Computed values

At the DFT (PBEsol) level, alpha-quartz-type GaAsO4 ((10-10)-plane biaxial strain: +1.6%) shows a volume per atom of 14.1 A^3/atom. In experiments on unstrained GaAsO4 (P3121), the volume is 13.61 Å³/atom (173 K, diffraction).